We ran r²SCAN+rVV10 on Sr2Au3As [Fmmm, #69] and found that its intermediate-to-maximum principal plasma frequency ratio is 0.97, its solar absorptance of a flat surface is 51 %, its T_vis (daylight, 10 nm thick film) is 37 %, its −ε′/ε″ (1550 nm) is 0.00, its reflectance R at λ = 1550 nm is 48 % and its reflectance contrast between polarisations at 1550 nm is 31 points.

Experiment gives Mn2SiS4 (phase not stated) a density of 3.17 g/cm³ (orthorhombic, X-ray density). We ran r²SCAN on olivine-type Mn2SiS4 [Pnma, #62] and found that its mass density is 3.21 g/cm³, its formation energy with respect to competing phases is -5 meV per atom and its E_coh per atom is 4.25 eV atom⁻¹.

We ran Boltzmann equation in the hybrid HSE06 on ordered Mg0.25Cd0.75Se [I-42m, #121] (temperature: 300) and found that its directionally averaged HSE06 κL at 300 K is 5.97 W m-1 K-1, its smallest principal value of the HSE06 BTE lattice thermal conductivity tensor at 300 K is 5.92 W m-1 K-1, its lattice thermal conductivity anisotropy ratio κ_max/κ_min at 300 K (BTE, HSE06) is 1.01, its mean ratio of phonon linewidth to phonon frequency at 300 K from the Boltzmann equation with HSE06 force constants is 1.50 % and its κC/(κP + κC) at 300 K (phonon BTE, HSE06) is 2.00 %.

When Ba4Hf3TiO12 [P4/mmm, #123] (carriers: holes) is calculated with HSE06 with spin-orbit coupling where it matters, averaged at 300 K, over all directions, the average effective mass of holes with the HSE06 hybrid functional is 2.73 m0.

When Nd2GeI2 [P-3m1, #164] (temperature: 300, mass of: I, mass: 79.9) is calculated with Boltzmann equation in r²SCAN+rVV10, with I's mass set to 79.9, the wave-like tunneling fraction of the lattice thermal conductivity at 300 K from the Boltzmann transport equation in r2SCAN with the mass of one element altered is 0.93 %, the r2SCAN BTE 4ph share of heat-carrying phonon scattering at T = 300 K with mass substitution on one element is 9.7 %, the phonon MFP at 50% κL accumulation at 300 K from the r2SCAN BTE with the atomic mass of one element modified is 38.3 nm, the BTE-calculated LTC along the a axis at 300 K using r2SCAN with one element assigned a different mass is 7.46 W m-1 K-1, the r2SCAN lattice thermal conductivity κ_lat in the b direction at 300 K from the Boltzmann transport equation with one element's mass altered is 7.46 W m-1 K-1 and the κph ∥ c (300 K, phonon BTE, DFT-r2SCAN, modified mass for one element) is 1.00 W m-1 K-1.

When ScTi9N9 [P-1] is calculated with r²SCAN, the heat of formation is -1.90 eV atom⁻¹.

We ran r²SCAN+rVV10 on Th2BI2 [R-3m, #166] and found that its volume is 31.1 Å³/atom.

When BiSb3Te6 [R3m, #160] is calculated with AMSET without the carriers' screening of phonons (r²SCAN's bands fitted to HSE06's, with spin-orbit coupling), the thermoelectric power from AMSET for 10¹⁹ electrons/cm³ at 900 K is -71 uV/K, the polar optical phonon scattering rate of electrons in the pure crystal at 900 K is 76.8 per ps and the POP share of the total electron scattering rate at 900 K (pure crystal) is 85 %.

We ran r²SCAN on Pd2CuBe [P4/mmm, #123] and found that its bulk modulus is 180 GPa.

We ran r²SCAN on Ca3MoO6 [R-3, #148] (remark: without LO-TO splitting) and found that its maximum zone-center phonon frequency (no LO-TO splitting) is 778 cm-1.

When LiCN [Pnma, #62] is calculated with DD-RSH-CAM, the computed smallest vertical gap relative to the band gap Eg, both from DD-RSH-CAM is 0.04 eV.

When CuScS2 [P3m1, #156] is calculated with r²SCAN, the lattice thermal conductivity along the a axis at 300 K from the Boltzmann transport equation with r2SCAN is 4.83 W m-1 K-1, the κph(300 K) parallel to b from the Peierls–Boltzmann equation at the r²SCAN level is 4.83 W m-1 K-1, the lattice thermal conductivity along the c axis at 300 K (BTE, r2SCAN) is 3.60 W m-1 K-1, the mean free path above which phonons carry half of the heat at 300 K (Boltzmann transport, r²SCAN) is 64.2 nm, the isotopically pure average lattice thermal conductivity at 300 K (r2SCAN, BTE) is 4.43 W m-1 K-1 and the four-phonon scattering fraction for heat-carrying modes at 300 K from the Boltzmann transport equation with r2SCAN is 11.0 %.

We ran Boltzmann equation in r²SCAN on Ga2AlN3 [Imm2, #44] and found that its relative coherence contribution to the lattice thermal conductivity at 300 K (BTE, r2SCAN) is 0.07 %, its κL anisotropy (max/min) at 300 K from the r²SCAN phonon BTE is 1.32, its r2SCAN BTE phonon thermal conductivity κph in the direction of poorest heat conduction at 300 K is 113.80 W m-1 K-1, its average relative linewidth ⟨Γ/ω⟩ at 300 K from the r2SCAN phonon Boltzmann equation is 0.33 %, its r2SCAN BTE lattice thermal conductivity at 300 K, averaged over x, y and z is 126.75 W m-1 K-1 and its isotropically averaged lattice contribution to the thermal conductivity for a crystallite size of 20 nm at 300 K (DFT, r2SCAN) is 13.5 W m-1 K-1.

When the (10-10) surface of HfN [P-6m2] is calculated with r²SCAN, the surface energy σ is 0.85 J m⁻².

We ran r²SCAN on Li4Nb3TeO12 [P1, #1] and found that its mass density is 4.88 g/cm³, its formation energy with respect to competing phases is 49 meV per atom, its E_coh per atom is 5.52 eV atom⁻¹ and its DOS at EF is 0.14 per eV per atom.

We ran r²SCAN on LuNiSi2 [Cmcm, #63] and found that its heat of formation is -0.81 eV atom⁻¹.

When ordered In0.2Al0.8Sb [Imm2, #44] is calculated with HSE, the computed minimum vertical gap between the valence and conduction bands is 1.68 eV and the bandgap calculated with spin–orbit coupling (SOC) is 1.40 eV.

When PdCrTiO6 [P42nm] is calculated with HSE, the computed energy gap is 1.95 eV.

When SrAl2O(BO3)2 [R-3c, #167] is calculated with r²SCAN, the heat of formation is -3.06 eV atom⁻¹.

We ran r²SCAN+U with the gap of HSE06, with independent particles on CuFe2V3O12 [P-1, #2] and found that its imaginary part of the film's refractive index at 248 nm is 0.85 and its refractive index n of the film at 248 nm is 2.49.

When PbSnO3 (phase not stated) is measured, the density is 8.1 g/cm³. When PbSnO3 (Fd-3m) is measured, the band gap is 2.8 eV (powder, UV-vis diffuse reflectance). We ran HSE06+D3 on PbSnO3 [R-3, #148] and found that its computed minimum vertical gap between the valence and conduction bands is 4.26 eV, its mass density is 7.70 g/cm³ and its formation energy with respect to competing phases is 29 meV per atom.

When ordered Bi2Te2.5S0.5 [Cm, #8] is calculated with r²SCAN+rVV10, the elastic shear modulus is 18 GPa and the E is 45 GPa.

When Y3S4 [Cmmm, #65] is calculated with isotropic Eliashberg theory in r²SCAN, the Tc from the isotropic Eliashberg equations using r2SCAN with any SOC correction applied is 0.0 K.

We ran r²SCAN+rVV10 on PaSb2 [P4/nmm, #129] and found that its intermediate-to-maximum principal plasma frequency ratio is 1, its solar absorptance of a flat surface is 48 %, its T_vis (daylight, 10 nm thick film) is 19 %, its −ε′/ε″ (633 nm) is 0.00, its reflectance R at λ = 633 nm is 52 % and its reflectance contrast between polarisations at 633 nm is 3 points.

When TaNi4Al3 [R-3m, #166] is calculated with r²SCAN, from the Fermi surface, the mean free-carrier plasma frequency ωpl is 3.56 eV.

When Ba5Nb2O10 [Cmc21, #36] is calculated with r²SCANh, the volume is 17.1 Å³/atom.

When AgBSeS [Cc, #9] is calculated with r²SCAN, the elastic shear modulus is 26 GPa and the E is 71 GPa.

When Mn2TaSe6 [C2/m, #12] (temperature: 300) is calculated with r²SCAN, the four-phonon scattering fraction for heat-carrying modes at 300 K from the Boltzmann transport equation with r2SCAN is 9.4 % and the mean free path above which phonons carry half of the heat at 300 K (Boltzmann transport, r²SCAN) is 11.1 nm.

We ran r²SCAN+rVV10 on half-Heusler TiNiSn and found that its lattice thermal conductivity along the most conductive direction at 300 K (BTE, r2SCAN) is 18.59 W m-1 K-1.

Experimentally, BiSiTe3 (R-3) has a thermal conductivity of 0.84 W/(m K) (single crystal, 320 K, less the electrons' part) and a thermal conductivity of 1.01 W/(m K) (polycrystal, 310 K, less the electrons' part). When BiSiTe3 [P-31m] is calculated with r²SCAN+rVV10, the lattice thermal conductivity along the a axis at 300 K from the Boltzmann transport equation with r2SCAN is 2.96 W m-1 K-1, the κph(300 K) parallel to b from the Peierls–Boltzmann equation at the r²SCAN level is 2.96 W m-1 K-1, the lattice thermal conductivity along the c axis at 300 K (BTE, r2SCAN) is 0.94 W m-1 K-1, the mean free path above which phonons carry half of the heat at 300 K (Boltzmann transport, r²SCAN) is 56.9 nm, the isotopically pure average lattice thermal conductivity at 300 K (r2SCAN, BTE) is 2.30 W m-1 K-1 and the four-phonon scattering fraction for heat-carrying modes at 300 K from the Boltzmann transport equation with r2SCAN is 8.1 %.

We ran phonons at Γ and the response to a field (r²SCAN) on β-AgGaO2 and found that its εs (AMSET input) is 10.4 and its polar phonon effective energy ħω_eff is 45 meV.

When Sc4PdZn3 [P4/mmm] is calculated with r²SCAN, the r2SCAN resistivity of a square wire of width 8 nm at 300 K, including any spin-orbit correction is 28.8 micro-ohm cm, the Drude momentum relaxation time of electrons at 300 K in r2SCAN, with any spin-orbit coupling correction included is 9.9 fs, the electrical resistivity due to phonon scattering at 77 K in the Ziman approximation, using r2SCAN with any correction for spin-orbit interaction is 4.32 micro-ohm cm, the bare plasma frequency from the r2SCAN functional, after any correction for spin-orbit effects is 4.45 eV, the relative temperature coefficient of the electron-phonon resistivity, d(ln ρ)/dT, at 300 K is 0.358 % per K and the ρ_max/ρ_min over directions (r2SCAN, SOC-corrected where applicable) is 1.35.